Computed values

## tetragonal CsPb2Br5 (I4/mcm), on the r2SCAN+rVV10 structure
HISS results
calculated smallest direct band-gap energy Eg,dir: 4.44 eV

## orthorhombic BaMgF₄ (#36)
r2SCAN0 results
calculated smallest direct band-gap energy Eg,dir: 10.67 eV
measured: optical gap = 9.5 eV (absorption onset from transmission and excitation spectra)